Computed values

According to hybrid DFT (HSE06), beta-Bi2Mo2O9 has a calculated direct band gap of 4.05 eV. When it is measured, the optical gap is 2.7 eV (direct transition assumed, diffuse reflectance Tauc plot).
According to revPBE, Ba2YCu4O8 (space group Cmmm) has a volume per atom of 14.3 Å³/atom. Measurements on it find a volume of 13.49 Å³/atom (295 K, diffraction).
According to r2SCAN+rVV10, BiSeI (space group #62) has a cohesive energy of 2.73 eV atom⁻¹.
According to hybrid DFT (HSE06), InI (space group #63) has an enthalpy of formation of -0.53 eV atom⁻¹. As measured, it has a formation enthalpy of -116 kJ/mol (orthorhombic).
At the DFT (r2SCAN) level, orthorhombic PtSi (space group #62) shows a cohesive energy of 5.86 eV atom⁻¹.
At the DFT (r2SCAN) level, PbSiO3 (space group P2/c) shows a volume per atom of 15.0 Å³/atom. When it is measured, the volume is 14.93 Å³/atom (diffraction).
At the r2SCAN0 level, CaMn2O4 (space group Pbcm) shows an a-axis length of 3.139 Å, a cell parameter along the b axis of 9.929 Å and a cell parameter along the c axis of 9.636 Å. As measured, CaMn2O4 (Pbcm) has a = 3.127, b = 9.899, c = 9.627 Å (2 K, diffraction, on the paper's own axes).
At the DFT (LDA) level, tetragonal Mo5Si3 shows an a-axis length of 9.555 Å and a cell parameter along the c axis of 4.839 Å. As measured, it has a = 9.62, c = 4.9 Å (diffraction).
According to HSE06+D3, Li2MoO4 (space group R-3) has a calculated bandgap of 6.11 eV.
According to r2SCANh, KNb3O8 (space group #63) has a calculated bandgap of 3.98 eV. Experimentally, it has a band gap of 3.7 eV (powder).
According to r2SCAN0, lime (CaO) has a volume per atom of 13.7 Å³/atom. In experiments on it, the volume is 13.94 Å³/atom (298 K, diffraction).
According to G0W0 from HSE06, Zn3As2 (space group #137) (at the r²SCAN equilibrium geometry) has a calculated bandgap of 0.80 eV. In experiments on Zn3As2 (tetragonal), the band gap is 0.93 eV (300 K).
According to B3LYP, A15 V3Sn (space group #223) has a volume per atom of 16.8 Å³/atom. In experiments on it, the volume is 14.99 Å³/atom (diffraction).
At the DFT-PBE level, tetradymite-type Sb2Te2Se (space group #166) shows an a-axis length of 4.242 Å and a cell parameter along the c axis of 31.738 Å. In experiments on it, a = 4.178, c = 29.896 Å (rhombohedral tetradymite, 300 K, hexagonal setting, powder XRD).
According to LAK, 1T-PtS2 has an enthalpy of formation of -0.43 eV atom⁻¹. Experiment gives PtS2 (P-3m1) a formation enthalpy of -108.8 kJ/mol, or -0.3759 eV/atom.
At the r2SCAN0 level, A15 Nb3Sn (space group Pm-3n) shows a magnetic moment of 0.18 μ_B/atom.